First-principles data

DFT-PBEsol gives intermetallic TiTaMoAl [P4mm] a formation energy of -0.3 eV/atom. r2SCAN+D3(BJ) predicts that 2H-tin disulfide ((0001)-plane biaxial strain: -1.5%, cell clamped out of plane) has a calculated band-gap energy of 1.8 eV. Experimentally, unstrained SnS2 (CdI2 type, P-3m1) has a band gap of 2.21 eV (indirect, optical absorption). PET-MAD-S 1.6 (machine-learned potential) predicts that BiScInN3 [I4mm] has a formation energy of -0.3 eV/atom. DFT-r2SCAN predicts that CaCu5-type YCu₅ has an atomic volume of 15 Å3/atom. When it is measured, the volume is 14.76 Å³/atom (diffraction).